Simulation summary

- tetragonal ordered PbS₀.₄Se₀.₂Te₀.₄ in I4mm: LDA (remark: doubtful: the gap is so narrow that the bands may be crossed or inverted) calculated minimum direct band gap 0.188 eV
- C16H48Ge4Al2P2 in P-1: DD-r²SCANH calculated minimum direct band gap 6.832 eV
- rhombohedral Ca₃Sn₂GeF₁₈ in R32, at the lattice parameters of Sr₃Sn₂GeF₁₈: rVV10 calculated minimum direct band gap 4.963 eV
- monoclinic KAgO₂ in C2/m: AM05 calculated minimum direct band gap 1.410 eV
- monoclinic ordered Mg₀.₅Cd₀.₅Sn₂O₃ in Pm: HSE06 calculated minimum direct band gap 1.799 eV
- tetragonal ordered LiSn₀.₅Ge₀.₅Se₂ in I4̄2m: PBEsol calculated minimum direct band gap 1.420 eV
- hexagonal CuCNS in P6₃mc, sheared by +3.38% between the [0001] and [112̄0] axes: PBEsol+D3(BJ) calculated minimum direct band gap 2.527 eV; vs lab value: CuCNS (rhombohedral beta-CuCNS, R3m): smallest direct gap = 3.84 eV (film, UV-vis absorption)
- monoclinic Ga₂Al₄P₃As₃ in Pm, -1.5% biaxial (001) strain at constant perpendicular cell length: HSE06@PBE calculated minimum direct band gap 1.950 eV